Compound & Space group & System & experimental value & Functional & Remark & Result \\
\hline
InCuSe₂ & P3m1 & - & InCuSe2 (I-42d): volume 24.26 Å³/atom (diffraction) & r2SCAN & - & volume 24.7 Å³/atom \\
EuSiN2 & P3m1 & - & - & PET-OMat-S (machine-learned potential) & - & bulk modulus K 114 GPa \\
NiPdSi₂ & Pmn2₁ & - & - & PBE & - & enthalpy of formation -0.47 eV atom⁻¹ \\
Fe & Fm-3m & - & volume 11.58 Å³/atom (diffraction) & LAK & doubtful & volume 10.4 Å³/atom \\
AlYO₃ & Pnma & - & - & PBE & - & relative energy vs. the R-3c polymorph -28.99 meV/atom \\
CdTe & P6₃/mmc & lattice parameters set to HgTe values & - & LDA & - & average nearest-neighbor distance 2.792 angstrom; mean distance between the cadmium site and the 3 closest atoms 2.792 angstrom \\
TaNb & R-3m & lattice parameters set to NbMo values & - & PW91 & - & electronic density of states near the Fermi level (within about 0.2 eV) 1.151 states/eV per atom \\
GaYN₂ & P3m1 & - & - & PBE & doubtful & directional harmonic mean hole mass ⟨1/mh*⟩⁻¹ 1.721 m₀ \\
ZrAl₂SrO₆ & R32 & pressure: 4.5 GPa & - & PBEsol & - & volume 10.0 Å³/atom \\
B1 NaI & - & - & bulk modulus 15 GPa (shock wave) & LDA & - & bulk modulus K 21 GPa \\
WN & P6₃/mmc & -4.5% isotropic strain within the (0001) plane & unstrained WN (P-6m2): volume 10.23 Å³/atom (diffraction) & r2SCAN & - & volume 9.4 Å³/atom \\
GaAlSb2 & R3m & +1% biaxial strain in the (0001) plane & - & PBE & - & volume 30.6 Å³/atom \\
ScGaMgO4 & R3m & - & - & PBE & - & effective mass of electrons 0.41 m₀ \\
TaP & P-6m2 & - & TaP (I41md): highest zone-centre phonon 411 cm⁻¹ (single crystal, Raman at room temperature) & PET-MAD-S 1.6 (machine-learned potential) & without LO-TO splitting & highest Γ-point phonon frequency 357 cm⁻¹ \\
Sn₂GeSiO₈ & Cmmm & - & - & MACE-MPA-0 (machine-learned potential) & without LO-TO splitting & highest Γ-point phonon frequency 780 cm⁻¹ \\
Pb2HfTiO6 & Pmm2 & - & - & PBEsol & without LO-TO splitting & highest Γ-point phonon frequency 725 cm⁻¹ \\
vacancy-ordered double perovskite SnCs₂Cl₆ & Fm-3m & +1.2% isotropic strain within the (001) plane & unstrained SnCs2Cl6 (Fm-3m): volume 30.78 Å³/atom (diffraction) & PET-OMat-S (machine-learned potential) & - & volume 35.0 Å³/atom \\
Hg₂SSe & P3m1 & - & - & SevenNet-0 (machine-learned potential) & - & isotropic shear modulus μ (Hill approximation) 10.88 GPa; isotropic Young's modulus in the Voigt–Reuss–Hill (VRH) scheme 30.17 GPa; C11 60.29 GPa; C12 39.41 GPa; C13 33.07 GPa; C33 68.19 GPa \\
PbMg₂SbBr₃ & P4/mmm & pressure: 1 GPa & - & LDA & - & volume 27.6 Å³/atom \\
Pd₃Co₃FeMn & P4mm & +1.6% isotropic strain within the (001) plane & - & PBE & - & electronic density of states near the Fermi level (within about 0.2 eV) 0.924 states/eV per atom; spin polarization around the Fermi energy -65.49 %; maximum local spin moment 3.713 μB; strain energy 2.078 meV/atom; average in-plane stress (tensile positive) 1.649 GPa \\
Ru₂WZr₃Si₃ & Amm2 & -1.5% isotropic strain within the (001) plane & - & PBE & - & cell length a 3.482 angstrom; b-axis lattice constant 11.71 angstrom; c lattice constant 7.050 angstrom; crystallographic density Dx 8.596 g/cc; average nearest-neighbor distance 2.565 angstrom; shortest Ru nearest-neighbour distance 2.418 angstrom \\
BiFeO3 & R3c & - & - & PBEsol & not the ground state & enthalpy of formation -1.26 eV atom⁻¹ \\
In₂TeSe & R3m & - & - & PBE0 & - & computed direct band gap 1.223 eV \\
Sn₃SiO₈ & P2/m & pressure: 10 GPa & - & PBE0@PBE & - & computed band gap 4.54 eV \\